When the (11-20) surface of wurtzite GaP [P63mc] (7.7 Å film) is calculated with PBEsol, the electron affinity is 3.88 eV. When GaP (zincblende, F-43m) is measured, the electron affinity is 3.65 eV (300 K).

When a neutral Te vacancy (site 5 of 9) in a sheet of Bi5SbTe9 (30-atom cell) is calculated with r²SCAN, the electron affinity is 4.31 eV.

We ran PBE+D3(BJ) on a 2D sheet of Hf1 S1 Se1 [P3m1] (1 layer) and found that its electron affinity is 4.97 eV.

When the (11-20) surface plane of brizziite (sodium antimonate) (8.0 Å film) is calculated with r²SCAN, the electron affinity is 4.69 eV.

When the (100) surface plane of matlockite (PbFCl) (8.1 Å film) is calculated with PBEsol, the electron affinity is 2.96 eV.

When the (111) surface of cubic Ag2O [Pn-3m] (8.1 Å film) is calculated with PBEsol, the electron affinity is 4.57 eV.

When the neutral Se vacancy (V_{Se}) (next to 3 Bi) in a sheet of Bi3 Sb1 Se3 Te3 (20-atom cell) is calculated with PBE, the electron affinity is 4.50 eV.

We ran RPBE+D3 on a 2D sheet of S1 Se1 Sn1 [C2/m] (1 layer) and found that its electron affinity is 5.03 eV.

When the (11-20) surface plane of layered lithium niobite (7.2 Å film) is calculated with PBE, the electron affinity is 2.65 eV.

We ran LDA on the (110) surface plane of chalcopyrite-type zinc tin antimonide (4.4 Å film) and found that its electron affinity is 4.52 eV.

We ran PBE0@PBE on the (110) surface of zinc-blende ZnS [F-43m] (7.6 Å film) and found that its electron affinity is 2.91 eV. As measured, the (110) surface of ZnS (F-43m) has an electron affinity of 3.8 eV ((110) face, photoemission ionisation energy minus band gap).

We ran HSE06@PBE on the (010) surface of monoclinic ZrO2 [P21/c] (5.2 Å film) and found that its electron affinity is 1.40 eV. When ZrO2 (phase not stated) is measured, the electron affinity is 2.07 eV.

We ran r2SCAN+D3(BJ) on a 2D sheet of Ag1 Bi1 P2 Se6 [R-3] (1 layer) (remark: doubtful) and found that its electron affinity is 3.97 eV.

We ran PBE+D3(BJ) on the (010) surface of beta-Ga2Se3 [Cc] (5.8 Å film) and found that its electron affinity is 3.92 eV.

We ran PBE on the (11-20) surface plane of Al1 O4 Sc1 Zn1 [R3m] (4.8 Å film) and found that its electron affinity is 2.53 eV.

We ran r²SCAN on the (100) surface plane of In2O3 (indium(III) oxide) [C2/m] (17.4 Å film) and found that its electron affinity is 5.25 eV. Experimentally, In2O3 (Ia-3) has an electron affinity of 4.45 eV.

We ran PBEsol on Br incorporated on the Cl sublattice (Br_{Cl}) (next to 2 Ti) in a sheet of Cl2 O2 Ti1 Zn1 (1 in 8) (remark: doubtful) and found that its electron affinity is 5.28 eV.

When a neutral O vacancy in a sheet of LiOH (24-atom cell) is calculated with r²SCAN (remark: doubtful), the electron affinity is 1.19 eV.

When the (001) surface plane of tetragonal sodium borohydride [P42/nmc] (8.7 Å film) is calculated with LDA, the electron affinity is 0.87 eV.

When the (100) surface plane of Al2 As1 B1 P2 [Imm2] (7.3 Å film) is calculated with PBE+D3(BJ), the electron affinity is 4.57 eV.

When a sheet of Janus PtSSe [P3m1] (1 layer) is calculated with PBE (remark: doubtful), the electron affinity is 4.07 eV.

When the (010) surface plane of SnS (tin monosulfide) [Pnma] (4.0 Å film) is calculated with rVV10, the electron affinity is 4.06 eV. When SnS (Pnma) is measured, the electron affinity is 3.65 eV (single crystal, 300 K, XPS and IPES).

When the (10-10) surface of AlInO3 [P63/mmc] (8.5 Å film) is calculated with r²SCAN, the electron affinity is 3.96 eV.

We ran r2SCAN+D3(BJ) on the (11-20) surface plane of Cl2 Cu1 Na1 [P3m1] (4.1 Å film) and found that its electron affinity is 1.97 eV.

We ran PBEsol on the (0001) surface of Sr3CrN3 [P63/m] (5.3 Å film) (remark: doubtful) and found that its electron affinity is 1.77 eV.

We ran HSE06@PBE on a 2D sheet of Ga1 In1 S1 Se1 [R3m] (2 layers) (remark: doubtful) and found that its electron affinity is 4.70 eV.

We ran HSE06@PBE on a 2D sheet of GeSe (germanium selenide) and found that its electron affinity is 3.17 eV.

We ran PBE+D3 on the (010) surface plane of Cd2 Se3 Te1 Zn2 [Cm] (10.5 Å film) and found that its electron affinity is 3.97 eV.

When the (010) surface plane of Ca2 Ge2 Se3 Te3 [Cm] (7.2 Å film) is calculated with PBEsol, the electron affinity is 4.37 eV.

We ran PBE on the (001) surface plane of rock salt calcium sulfide (5.6 Å film) and found that its electron affinity is 2.20 eV.

When a 2D sheet of Ge6 Pb2 S3 Se5 is calculated with LDA (remark: doubtful: the k-points may have missed a band edge, or a crossing of bands), the electron affinity is 3.76 eV.

We ran HSEsol on a 2D sheet of rucklidgeite (PbBi2Te4) (1 layer) and found that its electron affinity is 4.42 eV.